Compound & Symmetry & System & Theory & Result & measured \\
\hline
iron(III) arsenate (FeAsO$_{4}$) & C2 & - & LC-ωPBE & largest spin moment on one atom 4.186 μB & FeAsO4 (P21/c): ordered moment 4.01 μB (for Fe, 4.2 K, time-of-flight neutron powder diffraction) \\
PtCu2Al3 & P-3m1 & - & LDA (VWN) & density of states within about 0.2 eV of the Fermi level 0.239 states/eV per atom & - \\
Ti3NbAl12 & Im-3m & - & DFT (r2SCAN) & formation energy -0.39 eV/atom & - \\
YIrGe$_{2}$ & Cmcm & at 3 gigapascals & hybrid DFT (HSE06) & volume 18.9 Å³/atom & - \\